Calculated properties

Q: What does DFT (LDA) give for the (10-10) surface of Cs2MgCdBr6 (P-3m1) (13.1 Å film)?
A: The ionization potential (IP) is 6.0 eV.

Task: estimate the DFT-r2SCAN result for a 2D sheet of ordered W0.5Mo0.5S2.
Answer: ionization potential (IP) 6.0 eV

Q: What does LAK give for the (100) surface of rutile GeO2 (P42/mnm) (4.5 Å film)?
A: The ionization potential (IP) is 9.1 eV.

Q: What does DFT-r2SCAN give for the B4N3P (11-20) surface (No. 156) (4.0 Å thick layer)?
A: The ionization potential (IP) is 5.2 eV.

Task: estimate the HSE06@PBE result for the sphalerite ZnTe (110) surface (19.7 Å thick layer).
Answer: ionization potential (IP) 5.6 eV
In experiments on it, the ionisation energy is 5.76 eV ((110) face).

Q: What does HSE06@PBE give for a sheet of 2H-MoTe2 (P63/mmc) (2 layers)?
A: The ionization potential (IP) is 4.9 eV.
When MoTe2 (P63/mmc) is measured, the ionisation energy is 4.9 eV ((0001) face, photoemission).

Q: What does DFT-HSE06 give for a 2D sheet of TiPt2Te2Se4 (remark: doubtful)?
A: The ionization potential (IP) is 5.0 eV.

Q: What does PBE+D3(BJ) give for a 2D sheet of ordered GaSe0.5S0.5 (No. 8) (4-layer-thick film) (remark: doubtful)?
A: The ionization potential (IP) is 5.1 eV.

Task: estimate the PBE+rVV10L result for the ordered Ba0.5Sr0.5O (110) surface (No. 123) (13.6 Å thick layer).
Answer: ionization potential (IP) 3.1 eV

Task: estimate the DFT-r2SCAN result for the (11-20) surface of CaBe2As2 (P-3m1) (7.7 Å film).
Answer: ionization potential (IP) 4.3 eV

Task: estimate the HSE06@PBE result for a sheet of 2H-SnS2 (P-3m1) (2 layers).
Answer: ionization potential (IP) 7.3 eV
Measurements on SnS2 (P-3m1) find an ionisation energy of 6.44 eV (single crystal, 300 K, slight surface contamination, possible band bending, XPS).

Task: estimate the DFT-HSE06 result for a sheet of PtS2 (P-3m1) (2 layers).
Answer: ionization potential (IP) 6.0 eV

Q: What does DFT-PBEsol give for the CoSbO4 (110) surface (No. 74) (4.2 Å thick layer)?
A: The ionization potential (IP) is 5.7 eV.

Q: What does DFT-PBEsol give for the zinc-blende GaSb (110) surface (No. 216) (4.3 Å thick layer)?
A: The ionization potential (IP) is 4.9 eV.
In experiments on it, the ionisation energy is 4.91 eV ((110) face).

Task: estimate the HSEsol result for the (11-20) surface of GaAlNP (R3m) (3.5 Å film).
Answer: ionization potential (IP) 6.5 eV

Task: estimate the DFT-PBE result for the tetragonal SiS2 (110) surface (No. 122) (6.0 Å thick layer).
Answer: ionization potential (IP) 6.7 eV